Calculated properties

Ge1 S2 Se2 Sn1, two-dimensional crystal | GGA-PBE (remark: doubtful) | ionization energy 6.21 eV
Cr1 N2 Zr1 in P4/mmm, No. 123, with the lattice vectors of ZrTiN2 | GGA-PBEsol | magnetic moment per atom 0.72 μB per atom
cubic perovskite lead metastannate | GW (G₀W₀@PBE) | computed Eg 2.67 eV; vs measured: PbSnO3 (Fd-3m): band gap 2.8 eV (powder, UV-vis diffuse reflectance)
C4 Ta3 Zr1 in C2/m, No. 12, (001)-plane biaxial strain: +0.5% | r2SCAN meta-GGA | longest C bond length in the first coordination shell 2.318 Å | strain along the (001) plane normal -0.245 %
Mo4 Nb3 Ta1 W4 in Cm, No. 8 | r2SCAN meta-GGA (remark: doubtful: the k-mesh, or the interpolation on it, may be too coarse) | near-Fermi-level density of states (DOS, window half-width ≈ 0.4 eV) 0.532 states/eV per atom
ordered Fe2Sb0.5P0.5 in P4mm, No. 99 | SevenNet-0 (machine-learned potential) | cell volume per atom 13.3 Å³ per atom
Al1 Fe1 La2 O6 in Fm-3m, No. 225, pressure: 2.5 GPa | r2SCAN+rVV10 | max. atomic spin moment ms 3.890 μ_B
Ga2 In1 N3 in Cm, No. 8, under uniaxial strain of -1% in the [010] direction | PET-MAD-S 1.6 (machine-learned potential) | cell volume per atom 12.6 Å³ per atom
ordered ZnS0.5Te0.5 in R3m, No. 160, (0001)-plane biaxial strain: +1.6% | GGA-PBEsol | strain along the (0001) plane normal -0.963 %
WCrO4 in P-421m | GGA-PBEsol | cell volume per atom 10.1 Å³ per atom
As1 Au1 Bi1 F1 in P3m1, No. 156, with the lattice vectors of AuBiPF | revPBE+D3(BJ) (remark: doubtful: a control may not isolate what it is meant to, or may not be quite as described) | near-Fermi-level density of states (DOS, window half-width ≈ 0.2 eV) 0.608 states/eV per atom | Fermi velocity averaged over the Fermi surface 4.819 10⁵ m/s
ordered GaP0.5As0.5 in P3m1, No. 156, (0001)-plane biaxial strain: -3% | DFT-LDA | cell volume per atom 19.9 Å³ per atom
Al1 N6 Sc2 Y3 in P3m1, No. 156 | WC (remark: doubtful: the gap is so narrow that the bands may be crossed or inverted) | computed lowest direct band-gap energy E_dir 0.915 eV
ordered Mg0.5Zn0.5Se in P3m1, No. 156 | GGA-PBE | ε(0) 9.1
GeO2 in P1 | PW91 | computed lowest direct band-gap energy E_dir 3.602 eV; vs measured: GeO2 (rutile, P42/mnm): band gap 4.68 eV
rock-salt InN in Fm-3m | GFN1-xTB (tight binding) (remark: without LO-TO splitting) | highest phonon wavenumber at q = 0 (without LO–TO splitting) 256 1/cm; vs measured: InN (F-43m): highest zone-centre phonon 457 cm⁻¹ (film, Raman scattering)
Cd3 S2 Se2 Zn1 in R3m, No. 160, (11-20)-plane biaxial strain: +3% | GGA-PBEsol (remark: doubtful: the gap is so narrow that the bands may be inverted) | electron effective mass 0.07 m_e
As2 Be2 Ca1 in P-3m1, No. 164 | r2SCAN meta-GGA (remark: doubtful: it includes the strain energy of another functional's geometry) | formation energy from the elements -0.75 eV per atom
aluminium tantalate (AlTaO4) in Pc, No. 7 | GGA-PBE (remark: doubtful: it includes the strain energy of another functional's geometry) | formation energy from the elements -2.86 eV per atom
ordered In0.2Al0.8Sb in R3m, No. 160, pressure: 3 GPa | r2SCAN+rVV10 (remark: doubtful) | electron effective mass 0.32 m_e
chalcopyrite CuInSe2 in I-42d, +0.75% biaxial strain in the (001) plane | GGA-PBEsol | computed Eg 0.00 eV; vs measured: unstrained CuInSe2 (I-42d): band gap 1.05 eV (optical absorption)
S1 Se3 Sn1 Zr1, two-dimensional crystal, uniaxially strained by +3.6% along a shortest lattice vector, transverse dimensions unchanged | rSCAN (remark: doubtful) | E_vac − EF 6.38 eV
ScYN2 in P4/mmm | DFT-LDA | formation energy from the elements -2.20 eV per atom
MnFeCo6Si8 in R3 | GGA-PBEsol | unit-cell edge length a 6.233 Å | c-axis lattice parameter 15.24 Å | density 6.693 g/cm3 | average nearest-neighbor distance 2.284 Å